Calculated properties

According to a learned potential, harmonic, on a structure that the potential relaxed and DFT didn't, Zr2AlSi [Amm2] (element: Zr) has a lowest Γ-point optical phonon frequency from a machine-learned potential (negative if imaginary) of 155 cm⁻¹, an ω_max(Γ) (MLIP, no LO-TO splitting) of 416 cm⁻¹, a phonon ω_min over cell-doubling q (ML potential, < 0 if imaginary) of 85 cm⁻¹, an imaginary soft-mode frequency from an ML potential (most negative value, 0 if none) of 0 cm⁻¹, a phonon ω_max (MLIP) of 417 cm⁻¹ and a mean phonon frequency ⟨ω⟩ (MLIP) of 240 cm⁻¹.
According to a learned potential, harmonic, on a structure that the potential relaxed and DFT didn't, monoclinic Ga2S3 [Cc] has a lowest Γ-point optical phonon frequency from a machine-learned potential (negative if imaginary) of 75 cm⁻¹, an ω_max(Γ) (MLIP, no LO-TO splitting) of 412 cm⁻¹, a phonon ω_min over cell-doubling q (ML potential, < 0 if imaginary) of 54 cm⁻¹, an imaginary soft-mode frequency from an ML potential (most negative value, 0 if none) of 0 cm⁻¹, a phonon ω_max (MLIP) of 449 cm⁻¹ and a mean phonon frequency ⟨ω⟩ (MLIP) of 236 cm⁻¹. In the lab, it shows a highest zone-centre phonon of 407 cm⁻¹ (powder, Raman scattering).
According to a learned potential, harmonic, on a structure that the potential relaxed and DFT didn't, NiAs-type TiSb [P63/mmc] has a lowest Γ-point optical phonon frequency from a machine-learned potential (negative if imaginary) of 143 cm⁻¹, an ω_max(Γ) (MLIP, no LO-TO splitting) of 247 cm⁻¹, a phonon ω_min over cell-doubling q (ML potential, < 0 if imaginary) of 35 cm⁻¹, an imaginary soft-mode frequency from an ML potential (most negative value, 0 if none) of 0 cm⁻¹, a phonon ω_max (MLIP) of 260 cm⁻¹ and a mean phonon frequency ⟨ω⟩ (MLIP) of 170 cm⁻¹.
According to a learned potential, harmonic, on a structure that the potential relaxed and DFT didn't, ScTi3N4 [Cmmm] has a lowest Γ-point optical phonon frequency from a machine-learned potential (negative if imaginary) of 197 cm⁻¹, an ω_max(Γ) (MLIP, no LO-TO splitting) of 657 cm⁻¹, a phonon ω_min over cell-doubling q (ML potential, < 0 if imaginary) of -77 cm⁻¹, an imaginary soft-mode frequency from an ML potential (most negative value, 0 if none) of -77 cm⁻¹ and a phonon ω_max (MLIP) of 657 cm⁻¹.
At the a learned potential, harmonic, on a structure that the potential relaxed and DFT didn't level, Hg3AsF6 [P-31m] shows a lowest Γ-point optical phonon frequency from a machine-learned potential (negative if imaginary) of -12 cm⁻¹, an ω_max(Γ) (MLIP, no LO-TO splitting) of 716 cm⁻¹, a phonon ω_min over cell-doubling q (ML potential, < 0 if imaginary) of -12 cm⁻¹ and a phonon ω_max (MLIP) of 733 cm⁻¹.
According to a learned potential, harmonic, on a structure that the potential relaxed and DFT didn't, DyCo3Si2 [Imma] has a lowest Γ-point optical phonon frequency from a machine-learned potential (negative if imaginary) of 75 cm⁻¹, an ω_max(Γ) (MLIP, no LO-TO splitting) of 461 cm⁻¹, a phonon ω_min over cell-doubling q (ML potential, < 0 if imaginary) of 49 cm⁻¹, an imaginary soft-mode frequency from an ML potential (most negative value, 0 if none) of 0 cm⁻¹, a phonon ω_max (MLIP) of 473 cm⁻¹ and a mean phonon frequency ⟨ω⟩ (MLIP) of 245 cm⁻¹.
At the a learned potential, harmonic, on a structure that the potential relaxed and DFT didn't level, Ga2MoO6 [P42/mnm] shows a lowest Γ-point optical phonon frequency from a machine-learned potential (negative if imaginary) of -59 cm⁻¹, an ω_max(Γ) (MLIP, no LO-TO splitting) of 859 cm⁻¹, a phonon ω_min over cell-doubling q (ML potential, < 0 if imaginary) of -70 cm⁻¹, an imaginary soft-mode frequency from an ML potential (most negative value, 0 if none) of -70 cm⁻¹ and a phonon ω_max (MLIP) of 859 cm⁻¹.
According to a learned potential, harmonic, on a structure that the potential relaxed and DFT didn't, beta-ZnMoO4 has a lowest Γ-point optical phonon frequency from a machine-learned potential (negative if imaginary) of 96 cm⁻¹, an ω_max(Γ) (MLIP, no LO-TO splitting) of 894 cm⁻¹, a phonon ω_min over cell-doubling q (ML potential, < 0 if imaginary) of 36 cm⁻¹, an imaginary soft-mode frequency from an ML potential (most negative value, 0 if none) of 0 cm⁻¹, a phonon ω_max (MLIP) of 942 cm⁻¹ and a mean phonon frequency ⟨ω⟩ (MLIP) of 384 cm⁻¹. Experimentally, it has a highest zone-centre phonon of 878 cm⁻¹ (powder, FT-Raman).
According to a learned potential, harmonic, on a structure that the potential relaxed and DFT didn't, Ba2Zn6Ge3 [P-62m] has a lowest Γ-point optical phonon frequency from a machine-learned potential (negative if imaginary) of 70 cm⁻¹, an ω_max(Γ) (MLIP, no LO-TO splitting) of 229 cm⁻¹, a phonon ω_min over cell-doubling q (ML potential, < 0 if imaginary) of 49 cm⁻¹, an imaginary soft-mode frequency from an ML potential (most negative value, 0 if none) of 0 cm⁻¹, a phonon ω_max (MLIP) of 229 cm⁻¹ and a mean phonon frequency ⟨ω⟩ (MLIP) of 125 cm⁻¹.
At the a learned potential, harmonic, on a structure that the potential relaxed and DFT didn't level, Cu2GaBS4 [I-4] shows a lowest Γ-point optical phonon frequency from a machine-learned potential (negative if imaginary) of 83 cm⁻¹, an ω_max(Γ) (MLIP, no LO-TO splitting) of 645 cm⁻¹, a phonon ω_min over cell-doubling q (ML potential, < 0 if imaginary) of 75 cm⁻¹, an imaginary soft-mode frequency from an ML potential (most negative value, 0 if none) of 0 cm⁻¹, a phonon ω_max (MLIP) of 673 cm⁻¹ and a mean phonon frequency ⟨ω⟩ (MLIP) of 286 cm⁻¹.
At the a learned potential, harmonic, on a structure that the potential relaxed and DFT didn't level, GeSb4S7 [P-3m1] shows a lowest Γ-point optical phonon frequency from a machine-learned potential (negative if imaginary) of -31 cm⁻¹, an ω_max(Γ) (MLIP, no LO-TO splitting) of 294 cm⁻¹, a phonon ω_min over cell-doubling q (ML potential, < 0 if imaginary) of -84 cm⁻¹, an imaginary soft-mode frequency from an ML potential (most negative value, 0 if none) of -84 cm⁻¹ and a phonon ω_max (MLIP) of 294 cm⁻¹.
At the a learned potential, harmonic, on a structure that the potential relaxed and DFT didn't level, rhombohedral BiFeO3 shows a lowest Γ-point optical phonon frequency from a machine-learned potential (negative if imaginary) of 78 cm⁻¹, an ω_max(Γ) (MLIP, no LO-TO splitting) of 695 cm⁻¹, a phonon ω_min over cell-doubling q (ML potential, < 0 if imaginary) of 53 cm⁻¹, an imaginary soft-mode frequency from an ML potential (most negative value, 0 if none) of 0 cm⁻¹, a phonon ω_max (MLIP) of 695 cm⁻¹ and a mean phonon frequency ⟨ω⟩ (MLIP) of 303 cm⁻¹. In experiments on it, the highest zone-centre phonon is 525 cm⁻¹ (rhombohedral R3c, bulk sample, E mode, Raman spectroscopy).
According to a learned potential, harmonic, on a structure that the potential relaxed and DFT didn't, Na2TlCl3 [P-3m1] has a lowest Γ-point optical phonon frequency from a machine-learned potential (negative if imaginary) of 49 cm⁻¹, an ω_max(Γ) (MLIP, no LO-TO splitting) of 234 cm⁻¹, a phonon ω_min over cell-doubling q (ML potential, < 0 if imaginary) of 25 cm⁻¹, an imaginary soft-mode frequency from an ML potential (most negative value, 0 if none) of 0 cm⁻¹, a phonon ω_max (MLIP) of 250 cm⁻¹ and a mean phonon frequency ⟨ω⟩ (MLIP) of 122 cm⁻¹.
According to a learned potential, harmonic, on a structure that the potential relaxed and DFT didn't, Sc3Se3S [Cm] has a lowest Γ-point optical phonon frequency from a machine-learned potential (negative if imaginary) of 101 cm⁻¹, an ω_max(Γ) (MLIP, no LO-TO splitting) of 319 cm⁻¹, a phonon ω_min over cell-doubling q (ML potential, < 0 if imaginary) of 56 cm⁻¹, an imaginary soft-mode frequency from an ML potential (most negative value, 0 if none) of 0 cm⁻¹, a phonon ω_max (MLIP) of 323 cm⁻¹ and a mean phonon frequency ⟨ω⟩ (MLIP) of 189 cm⁻¹.
At the a learned potential, harmonic, on a structure that the potential relaxed and DFT didn't level, Ba3BiBr2 [Immm] shows a lowest Γ-point optical phonon frequency from a machine-learned potential (negative if imaginary) of 43 cm⁻¹, an ω_max(Γ) (MLIP, no LO-TO splitting) of 124 cm⁻¹, a phonon ω_min over cell-doubling q (ML potential, < 0 if imaginary) of 17 cm⁻¹, an imaginary soft-mode frequency from an ML potential (most negative value, 0 if none) of 0 cm⁻¹, a phonon ω_max (MLIP) of 126 cm⁻¹ and a mean phonon frequency ⟨ω⟩ (MLIP) of 79 cm⁻¹.
According to a learned potential, harmonic, on a structure that the potential relaxed and DFT didn't, In2AlAsSe3 [Cm] has a lowest Γ-point optical phonon frequency from a machine-learned potential (negative if imaginary) of 42 cm⁻¹, an ω_max(Γ) (MLIP, no LO-TO splitting) of 425 cm⁻¹, a phonon ω_min over cell-doubling q (ML potential, < 0 if imaginary) of 32 cm⁻¹, an imaginary soft-mode frequency from an ML potential (most negative value, 0 if none) of 0 cm⁻¹, a phonon ω_max (MLIP) of 438 cm⁻¹ and a mean phonon frequency ⟨ω⟩ (MLIP) of 169 cm⁻¹.